First-principles data

| compound | symmetry | system | measured | method | calculated band gap [eV] |
|---|---|---|---|---|---|
| Co3Pt | I4/mmm | - | - | r2SCAN meta-GGA | 0.00 |
| WPtCu | P4/nmm | (100) face, 6.9 Å thick layer | - | vdW-DF | 0.00 |
| MgLaPd4In2 | R-3m | (11-20) surface, 11.3 Å film | - | DFT (PBEsol) | 0.00 |
| NbMnNiGa | F-43m | - | - | TPSS | 0.00 |
| Fe5AlSi4 | P4/mmm | - | - | HSE06 hybrid DFT | 0.00 |
| Fe5Co3Pd2 | P4/mmm | (110) face, 7.7 Å thick layer | - | HSE06 hybrid DFT | 0.00 |
| PdAuIn2 | P4/mmm | (110) face, 7.0 Å thick layer | - | HSE12 | 0.00 |
| Co4CuSe8 | F-43m | (001) face, 4.9 Å thick layer | - | vdW-DF3-opt2 | 0.00 |
| ScPd2AgGa2 | P-3m1 | (10-10) face, 7.6 Å thick layer | - | r²SCAN+D3(BJ) | 0.00 |
| SnSe5 | C2/m | - | - | HSE06+D3 | 0.86 |
| LaYBi | P4/nmm | (100) face, 9.2 Å thick layer | - | DFT (PBEsol) | 0.00 |
| LiO | Pnma | (001) surface, 12.3 Å film | bulk LiO (P63/mmc): optical gap 3.0 eV (powder, 295 K, UV/Vis diffuse reflectance) | HSE12s | 4.27 |